Calculated properties

1. rock-salt yttrium arsenide: PBEsol average volume per atom 23.7 Å^3/atom; vs experiment: volume 24.21 Å³/atom (diffraction)
2. sodium azide (space group R-3m), [0001] axis strained uniaxially by +3%: PET-OMAD-S (machine-learned potential) average volume per atom 14.7 Å^3/atom
3. antifluorite Li2S (space group Fm-3m), at 5 GPa: PBEsol average volume per atom 13.7 Å^3/atom; vs experiment: Li2S (Fm-3m) at ambient pressure: volume 15.62 Å³/atom (diffraction)
4. orthorhombic osmium diboride (space group Pmmn): PBE average volume per atom 9.3 Å^3/atom; vs experiment: volume 9.14 Å³/atom (diffraction)
5. hcp magnesium metal (space group P63/mmc), at a pressure of 4 GPa: MEAM (force field) average volume per atom 21.2 Å^3/atom; vs experiment: Mg (P63/mmc) at ambient pressure: volume 23.24 Å³/atom (diffraction)
6. InBN2 (space group P-4m2), -1% (110) biaxial strain: SevenNet-0 (machine-learned potential) average volume per atom 10.2 Å^3/atom
7. ordered Cd0.5Zn0.5Se (space group P-4m2), at a pressure of 6 GPa: PET-OMat-S (machine-learned potential) average volume per atom 24.2 Å^3/atom
8. zinc-blende GaAs (space group F-43m), at 1.5 GPa: PBE average volume per atom 23.2 Å^3/atom; vs experiment: GaAs (F-43m) at ambient pressure: volume 22.59 Å³/atom (diffraction)
9. NaPd (space group Fd-3m): r2SCAN average volume per atom 17.7 Å^3/atom
10. NbMo2Al (space group P4/mmm): PBEsol average volume per atom 15.8 Å^3/atom
11. L1₁-ordered PtCu, [0001] axis strained uniaxially by +4.5%: PBEsol average volume per atom 13.7 Å^3/atom
12. cubic K3Bi (space group Fm-3m): LDA average volume per atom 36.0 Å^3/atom; vs experiment: K3Bi (P63/mmc): volume 45.17 Å³/atom (diffraction)
13. vacancy-ordered double perovskite cesium hexachloroplumbate(IV): PBEsol average volume per atom 31.4 Å^3/atom; vs experiment: volume 31.39 Å³/atom (diffraction)
14. cobalt(II) telluride (space group P63/mmc): PBEsol average volume per atom 16.7 Å^3/atom
15. galena (lead(II) sulfide): LAK average volume per atom 28.4 Å^3/atom; vs experiment: volume 25.98 Å³/atom (200 K, diffraction)
16. NaNCO (space group R3m): AM05 average volume per atom 14.8 Å^3/atom; vs experiment: volume 13.93 Å³/atom (diffraction)